C6H16Cl6HfN2S2 (P21/c): theory against experiment

Volume. Measurements give 14.17 Å³/atom (295 K, diffraction). Calculations give 13.05 Å³/atom with r²SCAN+rVV10.